PBE gives Mn2IrFe (space group Fm-3m) a calculated electronic band gap of 0.00 eV.
rSCAN predicts that WVO4 (space group Pmn21) (+3% biaxial strain in the (010) plane, other dimensions held) has a calculated electronic band gap of 0.00 eV.
PBE predicts that PtCo2RuSi8 (space group Pmmm) has a calculated electronic band gap of 0.00 eV.
HSE06 predicts that HfSi5N8 (space group Pm) (on the lattice of GeSi5N8) has a calculated electronic band gap of 4.45 eV.
PBE predicts that NiPt2Pd (space group Pmmm) (ε_[010] = -1.2%, uniaxial) has a calculated electronic band gap of 0.00 eV.
PBEsol0 gives NaLi2As (space group Fm-3m) a calculated electronic band gap of 2.49 eV.
PBE gives VMo2N3 (space group P-6m2) (on the lattice of TiMo2N3) a calculated electronic band gap of 0.00 eV.
AM05 gives Ni2KSe2 (space group I4/mmm) (biaxial ε∥ = -2%, (001) plane) a calculated electronic band gap of 0.00 eV. Measurements on unstrained Ni2KSe2 (I4/mmm) find a band gap of 0 eV (metallic, no gap).
HSE06 predicts that Sc2Ge2Te5 (space group P-3m1) has a calculated electronic band gap of 1.04 eV.
PBEsol predicts that zinc-blende InSb (uniaxial ε_[111] = +1.6%, ε⊥ = 0) has a calculated electronic band gap of 0.00 eV. Measurements on unstrained InSb (sphalerite, F-43m) find a band gap of 0.18 eV (at Γ).
PBE0@PBE predicts that Sn2MgO5 (space group Cmcm) has a calculated electronic band gap of 3.99 eV.
HSE06@PBE gives CSnO4 (space group P21) a calculated electronic band gap of 3.32 eV.
SCAN predicts that ordered Cd0.5Zn0.5Se (space group P3m1) has a calculated electronic band gap of 1.16 eV. In experiments on Cd0.5Zn0.5Se (alloy, F-43m), the band gap is 2.1 eV (experimental value quoted from Adachi's 2009 compilation).
r²SCAN gives PtNi2Si6 (space group I4/mmm) (at 4.5 GPa) a calculated electronic band gap of 0.00 eV.
HSEsol gives Cs2TeCl6 (space group Fm-3m) (at 1 GPa) a calculated electronic band gap of 3.16 eV. When Cs2TeCl6 (Fm-3m) at ambient pressure is measured, the optical gap is 2.51 eV (powder, optical absorption edge).
HSE06 gives AlInO3 (space group R3c) (in the unit cell of InGaO3) a calculated electronic band gap of 3.41 eV.